As measured, PbSe (Fm-3m) has a shear modulus of 25.3 GPa (300 K, ultrasonic pulse-echo) and a Young's modulus of 66.9 GPa (clausthalite). We ran DFT-r2SCAN on rock salt PbSe (space group Fm-3m) and found that its shear modulus is 30 GPa and its modulus of elasticity is 74 GPa. When SnGe4Te5 (space group Cm) is calculated with r2SCAN+rVV10, the shear modulus is 26 GPa and the modulus of elasticity is 62 GPa. We ran r2SCAN+rVV10 on potassium thallium cadmium selenide (KTlCdSe3) (space group Cc) and found that its shear modulus is 11 GPa and its modulus of elasticity is 28 GPa. We ran DFT-r2SCAN on CrTiO2N (space group Cc) and found that its shear modulus is 111 GPa and its modulus of elasticity is 286 GPa. When strontium copper oxide (Sr3Cu4O8) (space group P2_1/c) is calculated with r2SCAN+U, the shear modulus is 36 GPa and the modulus of elasticity is 96 GPa. When MgGa2As2Se4 (space group R-3m) is calculated with r2SCAN+rVV10, the shear modulus is 21 GPa and the modulus of elasticity is 53 GPa. When the Sc-Tc-Cu-Au compound Sc8Tc4Cu3Au (space group Pm-3m) is calculated with DFT-r2SCAN, the shear modulus is 55 GPa and the modulus of elasticity is 144 GPa. We ran r2SCAN+U on sodium nickel hafnium oxide (Na2NiHfO4) (space group C2/c) and found that its shear modulus is 73 GPa and its modulus of elasticity is 180 GPa. We ran DFT-r2SCAN on HgSi3C3 (space group Pm-3n) and found that its shear modulus is 154 GPa and its modulus of elasticity is 358 GPa. When Cu3GaTe2I2 (space group P-4m2) is calculated with DFT-r2SCAN, the shear modulus is 21 GPa and the modulus of elasticity is 55 GPa. When BeTiGeO5 (space group Pnma) is calculated with DFT-r2SCAN, the shear modulus is 63 GPa and the modulus of elasticity is 167 GPa. When Pt2Mo-type MoNi2 is calculated with DFT-r2SCAN, the shear modulus is 103 GPa and the modulus of elasticity is 272 GPa. We ran DFT-r2SCAN on aluminum rhenium oxide (Al3ReO8) (space group Cmmm) and found that its shear modulus is 132 GPa and its modulus of elasticity is 329 GPa. We ran DFT-r2SCAN on Ba16InGa7Nb8O48 (space group Fm-3m) and found that its shear modulus is 91 GPa and its modulus of elasticity is 232 GPa. When CuSbTe2 (space group P3m1) is calculated with DFT-r2SCAN, the shear modulus is 24 GPa and the modulus of elasticity is 62 GPa. We ran r2SCAN+rVV10 on potassium telluride (K2Te2) (space group Pbam) and found that its shear modulus is 11 GPa and its modulus of elasticity is 27 GPa. When LaSn3 (Pm-3m) is measured, the Young's modulus is 64 GPa (nanoindentation). We ran DFT-r2SCAN on the La-Sn compound LaSn3 (space group Cmcm) and found that its shear modulus is 35 GPa and its modulus of elasticity is 87 GPa. We ran DFT-r2SCAN on lithium copper vanadium sulfide (Li2CuVS4) (space group P222) and found that its shear modulus is 9 GPa and its modulus of elasticity is 24 GPa. We ran r2SCAN+rVV10 on HgAl2SiAs4 (space group P-42m) and found that its shear modulus is 38 GPa and its modulus of elasticity is 97 GPa. We ran DFT-r2SCAN on LiCa4InAs4 (space group P21) and found that its shear modulus is 29 GPa and its modulus of elasticity is 71 GPa. We ran r2SCAN+rVV10 on NbSI3 (space group C2) and found that its shear modulus is 10 GPa and its modulus of elasticity is 24 GPa. When Zn4Te3Se (space group P-43m) is calculated with r2SCAN+rVV10, the shear modulus is 26 GPa and the modulus of elasticity is 68 GPa. When the Mn-Be compound MnBe4 (space group R-3m) is calculated with DFT-r2SCAN, the shear modulus is 87 GPa and the modulus of elasticity is 208 GPa. When PdAu2Si2Se6 (space group Pbam) is calculated with r2SCAN+rVV10, the shear modulus is 9 GPa and the modulus of elasticity is 24 GPa. We ran DFT-r2SCAN on TlYSiO4 (space group Pnma) and found that its shear modulus is 31 GPa and its modulus of elasticity is 84 GPa. When W3Se2S4 (space group P-3m1) is calculated with r2SCAN+D4, the shear modulus is 40 GPa and the modulus of elasticity is 96 GPa. When hafnium oxide (Hf2O3) (space group P-4m2) is calculated with DFT-r2SCAN, the shear modulus is 135 GPa and the modulus of elasticity is 345 GPa. As measured, Sm2O3 (C2/m) has a shear modulus of 54.8 GPa (polycrystal, room-temperature moduli extrapolated linearly to zero porosity) and a Young's modulus of 145 GPa (polycrystal, room-temperature moduli extrapolated linearly to zero porosity). When samarium oxide (Sm2O3) (space group C2/m) is calculated with DFT-r2SCAN, the shear modulus is 60 GPa and the modulus of elasticity is 158 GPa. When manganese vanadium oxide (MnVO4) (space group P-1) is calculated with r2SCAN+U, the shear modulus is 82 GPa and the modulus of elasticity is 205 GPa. When the Mn-Fe-Rh compound MnFe8Rh3 (space group Pmmm) is calculated with DFT-r2SCAN, the shear modulus is 81 GPa and the modulus of elasticity is 213 GPa. We ran r2SCAN+rVV10 on Sc2MgAl5 (space group P4/mmm) and found that its shear modulus is 74 GPa and its modulus of elasticity is 172 GPa. When lutetium molybdenum oxide (Lu2MoO6) (space group P321) is calculated with r2SCAN+U, the shear modulus is 51 GPa and the modulus of elasticity is 136 GPa.